We ran DFT (PBEsol) on MnAg6Pt2 (Immm) (spins alternating (110) planes) and found that its mean atomic volume is 15.9 Å³ per atom.
We ran MS0 on Pt2In (P6_3/mmc) (under biaxial strain of -1% in the (0001) plane) and found that its mean atomic volume is 16.2 Å³ per atom.
We ran PET-MAD-S 1.6 (machine-learned potential) on SrZrO3 (Cmcm) and found that its mean atomic volume is 13.9 Å³ per atom. As measured, SrZrO3 (Pnma) has a volume of 13.79 Å³/atom (diffraction).
We ran DFT (PBEsol) on Mn3CoNi4 (P4/mmm) (under biaxial strain of +1.5% in the (001) plane) and found that its mean atomic volume is 10.7 Å³ per atom.